Simulation summary

With DFT-LDA, we obtain for Li substituting for Zn (3-fold site) in Zn2SnGeO6 (R3) (12.5% Li) a lattice constant a of 5.111 Å, a c of 13.64 Å, an average nearest-neighbor distance at the 3-coordinate dopant site of 1.955 Å and a change in average atomic volume of -0.599 %. With DFT (PBE), we obtain for trigonal AlB2P3 (P3m1, No. 156) a lattice constant a of 3.418 Å, a c of 8.652 Å, a ρ_calc of 2.684 g/cc, a mean NN distance of 2.036 Å and a smallest interatomic separation of 1.974 Å. With DFT (PBEsol), we obtain for a Ga-on-Ge substitution in monoclinic Ti2GeSi3 (C2, No. 5) (1 out of 6) a lattice constant a of 4.820 Å, a length of lattice vector b of 8.261 Å, a c of 4.918 Å, an average nearest-neighbor distance at the 10-coordinate dopant site of 2.682 Å and a change in average atomic volume of 0.127 %. Calculations on PbCdF4 (R-3m) with DFT (PBE) yield a lattice constant a of 4.084 Å and a c of 19.68 Å. Calculations on an Ag-on-Ni substitution in orthorhombic Ni2CoRuSi8 (Cmmm, No. 65) (1 out of 4) with DFT (PBE) yield a lattice constant a of 7.908 Å, a length of lattice vector b of 10.97 Å, a c of 3.928 Å, an average nearest-neighbor distance at the 8-coordinate dopant site of 2.545 Å and a change in average atomic volume of 4.032 %. Calculations on Ge substituting for Sb (site 3 of 3) in Al4AsSb3 (R3m) (under +3% of biaxial strain in the (0001) plane ({111} on the underlying cubic axes), 1 in 12) with DFT (PBEsol) yield a lattice constant a of 4.399 Å, a c of 40.84 Å, an average nearest-neighbor distance at the 4-coordinate dopant site of 2.503 Å and a change in average atomic volume of -0.764 %. Calculations on orthorhombic PdPtGeSi (Pmc2_1, No. 26) with DFT (PBEsol) yield a lattice constant a of 3.579 Å, a length of lattice vector b of 6.086 Å, a c of 5.629 Å, a ρ_calc of 10.89 g/cc, a mean NN distance of 2.458 Å and a smallest interatomic separation of 2.432 Å. With r2SCAN meta-GGA, we obtain for trigonal Zn3Hg3STe5 (P3m1, No. 156) a lattice constant a of 4.397 Å and a c of 21.80 Å. With DFT (PBEsol), we obtain for cubic cesium hexafluorosilicate (Fm-3m, No. 225) a lattice constant a of 8.836 Å, a ρ_calc of 3.928 g/cc, a mean NN distance of 2.040 Å and an average bond length from Cs to its 12 closest atoms of 3.162 Å. When it is measured, a = 8.89 Å (K2PtCl6 type (J1_1)). With DFT (PBEsol), we obtain for F substituting for O (next to 3 Mg and 2 Zn) in MgZnO2 (P-6m2) (1 in 16) a lattice constant a of 3.487 Å, a c of 4.334 Å, an average nearest-neighbor distance at the 5-coordinate dopant site of 2.180 Å and a change in average atomic volume of 1.954 %. Calculations on tetragonal Ti2ZrPb3O9 (P4mm, No. 99) with DFT (PBEsol) yield a lattice constant a of 3.947 Å and a c of 12.65 Å. Calculations on orthorhombic lanthanum aluminate (Imma, No. 74) with DFT (PBEsol) yield a lattice constant a of 5.339 Å, a length of lattice vector b of 7.538 Å and a c of 5.362 Å. Calculations on Pd substituting for Au in AuCo2Sn (P-6m2) (12.5% Pd) with DFT (PBEsol) yield a lattice constant a of 3.982 Å, a c of 4.680 Å, an average nearest-neighbor distance at the 6-coordinate dopant site of 2.556 Å and a change in average atomic volume of -0.605 %. With PBE+D3(BJ), we obtain for Mo4S3Se2Te3 (Cm) a lattice constant a of 26.51 Å, a length of lattice vector b of 3.308 Å, a c of 5.680 Å and an interaxial angle β in the conventional cell of 98.78 deg. Calculations on AuCu3-type Ga3Lu with DFT (PBE) yield a lattice constant a of 4.221 Å, a ρ_calc of 8.483 g/cc, a mean NN distance of 2.985 Å and a smallest interatomic separation of 2.985 Å. In experiments on Ga3Lu (Pm-3m), a = 4.19 Å (Cu3Au type). With PBE+D3(BJ), we obtain for monoclinic MoSTe (Cm, No. 8) a lattice constant a of 13.45 Å, a length of lattice vector b of 3.325 Å, a c of 9.890 Å, a ρ_calc of 6.743 g/cc, a mean NN distance of 2.502 Å and an interaxial angle β in the conventional cell of 121.4 deg. Calculations on a Ga-on-Si substitution (10-fold site) in rhombohedral PdRuSi4 (R-3m, No. 166) (1 out of 16) with DFT (PBE) yield a lattice constant a of 4.093 Å, a c of 19.67 Å, an average nearest-neighbor distance at the 10-coordinate dopant site of 2.733 Å and a change in average atomic volume of 1.030 %. With PBE+D3(BJ), we obtain for Sb substituting for Te in Ga4TeSe3 (P3m1) (1 in 4) a lattice constant a of 3.844 Å, a c of 15.97 Å, an average nearest-neighbor distance at the 3-coordinate dopant site of 2.639 Å and a change in average atomic volume of -1.154 %. With DFT (PBE), we obtain for tetragonal HgNa2O2 (I4/mmm, No. 139) a lattice constant a of 3.464 Å, a c of 13.43 Å, a ρ_calc of 5.742 g/cc, a mean NN distance of 2.138 Å and a smallest interatomic separation of 1.991 Å. As measured, it has a = 3.42 Å. Calculations on a Ga-on-Ge substitution (4-fold site) in cubic Ge5SiN8 (F-43m, No. 216) (1 out of 10) with DFT (PBEsol) yield a lattice constant a of 8.172 Å, an average nearest-neighbor distance at the 4-coordinate dopant site of 1.921 Å and a change in average atomic volume of 0.768 %. Calculations on tetragonal TiCu2Cs2Se4 (P4_2/mcm, No. 132) with DFT (PBEsol) yield a lattice constant a of 5.781 Å and a c of 14.22 Å. When it is measured, a = 5.852 Å (153 K, X-ray diffraction). With DFT (PBE), we obtain for TaMoCN (P3m1) a lattice constant a of 2.935 Å, a c of 5.786 Å, a ρ_calc of 11.66 g/cc, a mean NN distance of 2.199 Å and a smallest interatomic separation of 2.184 Å. Calculations on trigonal GaInBP3 (P3m1, No. 156) with DFT (PBEsol) yield a lattice constant a of 3.726 Å, a c of 9.369 Å, a ρ_calc of 4.250 g/cc, a mean NN distance of 2.196 Å and a smallest interatomic separation of 1.939 Å. With DFT (PBE), we obtain for orthorhombic SnAlAg6 (Pmm2, No. 25) a lattice constant a of 4.732 Å, a length of lattice vector b of 6.030 Å and a c of 5.134 Å.